MgZrTa2O8 in Cm, No. 8 / GGA-PBE / average Mg-site bond length (7 nearest neighbors) 2.301 Å
Sc2CuGa8 in P4/mmm, on the lattice of Lu2CuGa8 / r2SCAN+SOC / density of states N(E) averaged over approximately EF ± 0.4 eV 0.368 states/eV per atom
MnFePtNi in Pmmm, No. 47, +0.8% uniaxial strain along [100] / r²SCAN / density of states N(E) averaged over approximately EF ± 0.2 eV 0.514 states/eV per atom / ⟨vF⟩ 4.800 10⁵ m/s / spin polarization around the Fermi energy -38.44 % / largest local spin magnetic moment μ_spin 3.831 μ_B
ScV2N2Br in P-6m2, No. 187, +1.5% uniaxial strain along [1-100] / optB88-vdW / average volume per atom 13.3 A^3/atom
YAlO3 in I4/mcm / PBE0 / calculated E_gap 6.05 eV
W3NbSSe7 in P3m1, No. 156 / PET-OMat-S (machine-learned potential) (remark: doubtful: it includes the strain energy of another functional's geometry) / ΔEf -0.61 eV per atom
ZrMoSi4 in P2, No. 3, -1.6% uniaxial strain along [001] / GGA-PBE / average volume per atom 14.9 A^3/atom
tantalum nitride in P6_3mc, No. 186 / GGA-PBE / density of states N(E) averaged over approximately EF ± 0.2 eV 0.206 states/eV per atom / ⟨vF⟩ 3.236 10⁵ m/s
4H-Cu in P63/mmc, +1% uniaxial strain along [11-20] / GFN1-xTB (tight binding) / strain energy per atom 0.137 meV atom⁻¹ / tension-positive uniaxial stress 0.570 GPa
Ti7Cu3Al4 in P4mm, No. 99 / GGA-PBE / average volume per atom 15.4 A^3/atom
RuCuAl4 in P4/nmm, No. 129, -2% biaxial strain in the (001) plane / GGA-PBE / lattice parameter a 4.052 Å / cell parameter along the c axis 11.94 Å / ρ_calc 4.615 g/cc / mean nearest-neighbour distance 2.509 Å / minimum first-shell distance around Cu 2.489 Å / longest Cu–X distance (X = first-shell neighbor) 2.533 Å
GaAl2PAs2 in P3m1, +1% uniaxial strain along [0001], other dimensions held / GGA-PBEsol / strain energy per atom 0.944 meV atom⁻¹ / tension-positive uniaxial stress 1.472 GPa
TaTiS4, ultrathin sheet / RPBE / WF 5.88 eV
Ta5V2C6Si in R3m, No. 160, +3% biaxial strain in the (0001) plane / GGA-PBEsol / calculated E_gap 0.00 eV
CuAu-ordered Ga2AsP, -4.5% biaxial strain in the (001) plane / r2SCAN+D3(BJ) / electron band mass 0.34 mₑ
W2MoSi6 in C222, No. 21, +2.4% biaxial strain in the (100) plane / GGA-PBE / longest Mo–X distance (X = first-shell neighbor) 2.766 Å / lattice strain perpendicular to the (100) planes -1.140 %
Ag2InSn in Cmmm, No. 65, -2% biaxial strain in the (010) plane / GGA-PBE (remark: doubtful) / density of states N(E) averaged over approximately EF ± 0.2 eV 0.293 states/eV per atom / ⟨vF⟩ 11.31 10⁵ m/s / strain energy per atom 8.418 meV atom⁻¹
AuPdSn2 in P-31m, at 6 GPa / rSCAN (remark: doubtful) / density of states N(E) averaged over approximately EF ± 0.4 eV 0.305 states/eV per atom
Ni4MgSi in P-6m2, No. 187 / revTPSS / density of states N(E) averaged over approximately EF ± 0.2 eV 0.622 states/eV per atom
SnZn2S3 in P3m1, No. 156 / MACE-MPA-0 (machine-learned potential) / ΔEf -0.59 eV per atom
AgCuTa2O6 in R32, No. 155, -1% uniaxial strain along [0001] / PET-OMat-S (machine-learned potential) / strain energy per atom 0.607 meV atom⁻¹ / tension-positive uniaxial stress -1.625 GPa
SrCaZr2O6 in Pmm2, No. 25 / SevenNet-l3i5 (machine-learned potential) / incompressibility 117 GPa
Ni in Fm-3m / GGA-PBEsol / C44 149.4 GPa / largest local spin magnetic moment μ_spin 0.624 μ_B / vt (polycrystal) 3.401 km s⁻¹ / Debye temperature from elastic wave velocities 518.4 K [observed: C44 124.7 GPa (fcc), ordered moment 0.62 μB (for Ni, neutron scattering), transverse speed of sound 3 km/s (298 K), Debye temperature 450 K (calorimetric, low-temperature limit)]
Pd2Au in P6_3/mmc, No. 194, at 6 GPa / GGA-PBEsol / average volume per atom 15.2 A^3/atom
CsFeW2O8 in P-3c1, No. 165 / r²SCAN / largest local spin magnetic moment μ_spin 4.200 μ_B
α-tellurium dioxide in P4_12_12, No. 92 / GGA-PBEsol / average electronic part of the relative permittivity 6.148 / direction-averaged n(0) 2.479 / refractive index difference ne − no 0.175 [observed: electronic permittivity 5.38 (alpha, tetragonal paratellurite, single crystal, along c, 300 K, FT-IR reflectance), refractive index 2.26 (at 633 nm), size of the birefringence 0.16 (paratellurite, single crystal, at 589 nm)]
TaNbMo2P4 in Pmm2, No. 25 / GGA-PBE / density of states N(E) averaged over approximately EF ± 0.2 eV 0.425 states/eV per atom
WCr3O12 in Pm, No. 6 / r2SCAN+rVV10 / calculated E_gap 1.47 eV
Zn2SSe in P3m1, No. 156, at 0.5 GPa / GGA-PBEsol / volume change -0.672 %
InScN2 in P3m1, No. 156, -2% uniaxial strain along [1-100] / PBE0 / calculated lowest direct bandgap 3.141 eV
Y6Fe4Pd13 in Im-3m, No. 229 / GGA-PBE / average volume per atom 18.7 A^3/atom
rock-salt calcium selenide / GGA-PBEsol / εs 12.0 [observed: static permittivity 7.8]